Computed values

| Crystal | Symmetry | Case | experimental value | Functional | Remark | Result |
|---|---|---|---|---|---|---|
| HfCu4Al8 | I4/mmm | - | - | r2SCAN | - | magnetization M 0.00 μB per atom |
| cubic perovskite RbPaO3 | - | - | - | r2SCAN | - | r2SCAN-calculated ε_inf 4.25 |
| monoclinic Ga4SnS7 | Pc | - | volume 22.91 Å³/atom (293 K, diffraction) | r2SCAN+rVV10 | - | V/N 22.9 Å³/atom |
| orthorhombic Cu11Ga3(011) | Amm2 | - | - | r2SCAN | - | surface energy σ 1.41 J m-2 |
| rhombohedral YAgS2(10-14) | R3m | - | - | r2SCAN | - | surface energy σ 0.41 J m-2 |
| LiEuH3 | Pm-3m | - | - | r2SCAN | - | density ρ 5.22 g/cm^3; decomposition energy (negative if stable) -8 meV per atom; cohesive energy 2.76 eV/atom; DOS at the Fermi level 0.04 per eV per atom |
| chalcopyrite AgGaS2 | I-42d | - | - | a search for surface states (r2SCAN) | may differ on a face or cut of like energy | calculated intrusion of empty surface bands into the bulk gap 0.00 eV; calculated band gap narrowing due to occupied surface states 0.00 eV; calculated portion of the bandgap spanned by surface states 0.00 eV |
| L21 PrAu2In(331) | - | - | - | PBEsol | - | surface energy σ 1.04 J m-2 |
| wurtzite GaP | P63mc | - | GaP (F-43m): hole mass 0.5 m_e (298 K); GaP (zincblende, F-43m): electron mass 0.35 m_e | r2SCAN | - | minimum directional electron effective mass 0.27 m_e; electron effective mass in the heaviest direction 0.39 m_e; splitting between the lowest and next conduction bands at the conduction band minimum 0.64 eV; minimum energy separation to the next conduction band for states near the CBM 0.27 eV; absolute CBM offset between spin channels 0.00 eV; hole effective mass in the lightest direction 0.53 m_e |
| Ti5Ru6Al | Immm | (011) surface | - | r2SCAN | - | workfunction 3.91 eV |
| ZnAlAsS | R3m | - | - | r2SCAN+rVV10 | - | minimum energy separation to the next conduction band for states near the CBM 1.53 eV; minimum directional electron effective mass 0.20 m_e; electron effective mass in the heaviest direction 0.22 m_e; absolute CBM offset between spin channels 0.00 eV; splitting between the lowest and next conduction bands at the conduction band minimum 1.60 eV; smallest energy separation to the next band among states near the valence band maximum 0.00 eV |
| triclinic RaV4O10(001) | P-1 | - | - | r2SCAN+U | - | E_ads(H2O) on a metal or metalloid ion -0.53 eV; E_ads(NH3) on a metal or metalloid ion -0.65 eV; cation-site adsorption energy of H2O relative to that of NH3 0.12 eV |
| Ca2(C2O4)Cl2·2H2O | C2/m | - | - | HSE06 | - | calculated energy gap 5.26 eV |
| orthorhombic AuGeTe | Pca21 | - | - | r2SCAN | - | rigidity modulus 25 GPa; Young's modulus (Y) 68 GPa |
| PrNiBi2 | P4/nmm | (102) surface, no spin | - | r2SCAN | - | surface energy σ 0.75 J m-2 |
| BiAlTeCl4 | I-4 | - | - | r2SCAN+rVV10 | - | magnetization M 0.00 μB per atom |
| AgGaO2 | Pna21 | - | band gap 2.18 eV (β, cristobalite structure), band gap 2.2 eV (powder) | r2SCANh | - | calculated lowest direct bandgap 1.64 eV; calculated fundamental gap including spin–orbit effects 1.48 eV; density ρ 6.42 g/cm^3; decomposition energy (negative if stable) 72 meV per atom |
| orthorhombic Ta4NbMo3 | Pmmm | - | - | r2SCAN | - | V/N 17.0 Å³/atom |
| CuPd16Se31 | P1 | (011) surface | - | r2SCAN | - | surface energy σ 0.47 J m-2 |
| tetragonal Pd7InGe2(105) | I4/mmm | - | - | r2SCAN | - | surface energy σ 1.38 J m-2 |
| tetragonal Ti6Co7Ga16 | I4/mmm | - | - | r2SCAN | - | density ρ 7.52 g/cm^3; decomposition energy (negative if stable) 67 meV per atom; cohesive energy 4.02 eV/atom; DOS at the Fermi level 0.50 per eV per atom |
| orthorhombic Cs2CdS2 | Ibam | - | - | r2SCAN+rVV10 | - | formation energy from the elements -1.22 eV/atom |
| Sr4Ru2O9 | P321 | - | - | r2SCAN | - | maximum local moment m_max 1.42 μB; μ_0M_s 0.00 T; energy of the lowest non-ferromagnetic order relative to the ferromagnetic state -32 meV per magnetic atom |
| rhombohedral Th2GeI2 | R-3m | - | - | rVV10 | - | formation energy from the elements -1.03 eV/atom |